DFT results

Calculations on CrOF (space group Pmn21) with r²SCAN+U+rVV10 yield a ρ of 4.62 g/cm3 and a formation energy ΔEcp relative to the most competing phases of 50 meV/atom. Calculations on CoZr₇O₁₆ (space group P1) with r2SCAN yield a bulk modulus of 197 GPa. Calculations on Pd₁₆B₃ (space group C2/c) with r2SCAN yield a modulus of rigidity of 44 GPa and an E of 123 GPa. With r2SCAN, we obtain for ordered Ga₀.₇₅Al₀.₂₅Sb (space group I-42m) a ρ of 5.18 g/cm3, a formation energy ΔEcp relative to the most competing phases of 2 meV/atom and a cohesive energy per atom of 3.03 eV/atom. With r²SCAN+rVV10, we obtain for NaHf₂(AsO₄)₃ (space group R-3c) a bulk modulus of 89 GPa. Calculations on Bi₈Sb₇PO₃₂ (space group P-1) with r2SCAN yield an enthalpy of formation of -1.51 eV/atom. Calculations on MgZrBi (space group P4/nmm) with r2SCAN yield an atomic volume of 23.9 Å³ per atom. Calculations on perovskite CaZrS₃ (space group Pnma) with the Wannier-Mott model (on r²SCAN's masses and permittivity) (remark: by the Wannier-Mott model) yield a computed Eb of the optical-gap exciton of 0.04 eV. Calculations on Ba2CoTeO6 (space group C2/m) with r²SCAN+U yield an atomic volume of 14.0 Å³ per atom. With r²SCAN+rVV10, we obtain for LiIn₂PSe₂ (space group I-4m2) an atomic volume of 25.6 Å³ per atom. Calculations on a (11-26)-oriented ordered Ga₀.₅Al₀.₅Sb surface (space group R3m) with r2SCAN yield a surface energy γ of 0.70 J m-2. When KLiSe (P4/nmm) is measured, the volume is 24.62 Å³/atom (diffraction). With r2SCAN, we obtain for KLiSe (space group P4/nmm) an atomic volume of 24.4 Å³ per atom. Measurements on GdVO4 (I41/amd) find a volume of 13.63 Å³/atom (diffraction). With r2SCAN, we obtain for GdVO₄ (space group I4₁/a) an atomic volume of 12.2 Å³ per atom. With r2SCAN, we obtain for BaMg₅Tl₂ (space group Immm) an atomic volume of 27.6 Å³ per atom. With r2SCAN, we obtain for an interstitial phosphorus atom in TiPt₆Ga (space group P4/mmm) a ΔV on adding one P atom of 23.2 Å³ and a ΔM_tot of the cell on adding one P atom of 0.00 μB. Calculations on Ta₂SeS₂ (space group P2₁/m) with r2SCAN yield a bulk modulus of 88 GPa.